[DFT (PBEsol)] Fe3Ni4Ga (P4/mmm): second-order elastic constant C13 = 165.6 GPa, second-order elastic constant C33 = 299.6 GPa, second-order elastic constant C44 = 115.0 GPa, maximum atom-resolved spin moment = 2.584 μ_B, polycrystalline Poisson's ratio ν (Hill average) = 0.315, isotropic aggregate VP = 5.938 km s⁻¹
[r2SCAN meta-GGA] trigonal HfVPtS₆ (#156), same cell size and shape as HfNbPtS₆: average DOS within approximately ±0.2 eV of the Fermi level = 0.267 states/eV per atom, spin polarisation of the electronic states near the Fermi level = 81.17 %, maximum atom-resolved spin moment = 1.317 μ_B
[DFT-LDA] tetragonal BNbO₄ (#141): volume per atom = 8.7 Å^3/atom; vs observed: volume = 8.81 Å³/atom (diffraction)
[SevenNet-0 (machine-learned potential)] Cd6Te3S2Se (Cm): polycrystalline transverse sound velocity = 1.394 km s⁻¹, Debye temperature from elastic constants = 148.1 K